First-principles data

| Compound | Symmetry | System | expt. | Method | Remark | Result |
|---|---|---|---|---|---|---|
| AlCoCuNi | No. 216 | - | - | MACE-MPA-0 (machine-learned potential) | not the ground state; without LO-TO splitting | highest Γ-point phonon frequency 298 cm⁻¹ |
| CaCl6PbSn | No. 149 | +1.2% biaxial strain in the (0001) plane | - | GGA-PBEsol | - | conduction-band effective mass 0.64 m₀ |
| FePSe3 | No. 12 | - | - | rev-vdW-DF2 | - | density 5.408 g cm⁻³; mean nearest-neighbor separation 2.328 Å; a 6.165 Å; unit-cell parameter b 10.72 Å; c 6.378 Å; interaxial angle β in the conventional cell 109.4 ° |
| β-GaSe | P63/mmc | - | volume 24.24 Å³/atom (diffraction) | PBE+D3(BJ) | - | volume per atom 24.5 A^3/atom |
| Br4Cr4OS3 | - | two-dimensional (2D) nanosheet, +1% biaxial strain in its plane | - | HSE03 | - | largest single-site spin moment (m_max) 3.105 Bohr magnetons |
| HgNa2O2 | No. 139 | +2.4% biaxial strain in the (001) plane, other dimensions held | - | DFT-LDA | - | calculated electronic band gap 1.65 eV |
| O5SbTa | No. 65 | - | - | r²SCAN | - | formation energy from the elements -2.02 eV per atom |
| 2H-CuO2Sc | - | - | volume 12.78 Å³/atom (200 K, diffraction) | GGA-PBEsol | - | volume per atom 12.5 A^3/atom |
| Cr2Ge5Nb4 | No. 72 | - | - | GGA-PBE | - | magnetic moment 0.00 μB/atom |
| Ca2CoGa3 | No. 69 | - | - | GGA-PBE | - | magnetic moment 0.00 μB/atom |
| NbW2MoSe8 | Pmm2 | -3% uniaxial strain along [001] | - | GFN1-xTB (tight binding) | - | density of electronic states g(E) within roughly 0.4 eV on either side of the Fermi level 0.311 states/eV per atom; total energy per atom referenced to zero strain 7.710 meV per atom; uniaxial stress σ (positive in tension) -4.485 GPa |
| Ga2InN3 | No. 164 | - | - | DFT-LDA | - | volume per atom 10.3 A^3/atom |